PET-OMAD-S (machine-learned potential) predicts that Cu6InSn (P4/nmm) (2 + 2 superlattice) has a volume of 13.7 Å³/atom.

hybrid DFT (HSE06) gives Sc3GeS2 (Immm) a volume of 18.7 Å³/atom.

DFT (r2SCAN) predicts that Ga2S2Te (I41md) has a volume of 26.0 Å³/atom.

MACE-MPA-0 (machine-learned potential) predicts that CaLiCl3 (R3c) has a volume of 24.3 Å³/atom.

DFT (PBEsol) gives Ni6PtMn (P4/mmm) (2/2 SL) a volume of 11.2 Å³/atom.

DFT (PBEsol) gives Y2PdPb (P21/m) a volume of 24.9 Å³/atom.

EAM (force field) predicts that Ag2AuPt (R-3m) (4/4 SL) has a volume of 16.0 Å³/atom.

DFT (r2SCAN) predicts that In2RhLa (Cmcm) has a volume of 23.3 Å³/atom. Experiment gives In2RhLa (Cmcm) a volume of 22.85 Å³/atom (diffraction).

PET-OMat-S (machine-learned potential) gives L12 Co3Nb (Pm-3m) a volume of 12.1 Å³/atom.

PET-MAD-S 1.6 (machine-learned potential) gives Sr2AgHgBi2 (P3m1) (2 + 2 superlattice) a volume of 31.4 Å³/atom.

MACE-MPA-0 (machine-learned potential) predicts that ordered Ni2Ge0.5Si0.5 (P4/mmm) has a volume of 13.2 Å³/atom.

HSE06+D3 gives 4H-stannic selenide a volume of 26.8 Å³/atom. In the lab, SnSe2 (P-3m1) shows a volume of 25.74 Å³/atom (diffraction).

SevenNet-0 (machine-learned potential) predicts that W2IrPt (P2/m) (2 + 2 superlattice) has a volume of 15.5 Å³/atom.

MACE-MPA-0 (machine-learned potential) predicts that Pd3Co (I4/mmm) has a volume of 14.5 Å³/atom.

DFT (PBEsol) gives rutile TiO2 (P42/mnm) a volume of 10.3 Å³/atom. Experimentally, it has a volume of 10.40 Å³/atom (diffraction).

DFT (r2SCAN) predicts that Ga2AlAuLa (Imm2) has a volume of 20.5 Å³/atom.

hybrid DFT (HSE06) predicts that NiRh2Ta (Amm2) has a volume of 13.6 Å³/atom.

MACE-MPA-0 (machine-learned potential) gives CdAlFe6 (Pm-3) (1/1 SL) a volume of 13.1 Å³/atom.

DFT (PBEsol) predicts that PtIrFeCr (Pmm2) (1/1 SL) (remark: not the ground state; doubtful) has a volume of 12.8 Å³/atom.

hybrid DFT (HSE06) predicts that ordered YSn0.5Ge0.5 (C2/m) (2/2 SL) has a volume of 25.0 Å³/atom.

DFT (r2SCAN) predicts that GaAu3Ba (I4mm) has a volume of 23.6 Å³/atom.

DFT (PBEsol) predicts that AgKCsF5 (Pmmm) (1/1 SL) has a volume of 19.8 Å³/atom.

DFT (r2SCAN) gives YCaSeS (P4/mmm) (3/3 SL) a volume of 23.2 Å³/atom.

DFT (r2SCAN) gives ScAlTe2 (P-6m2) (2 + 2 superlattice) a volume of 26.8 Å³/atom.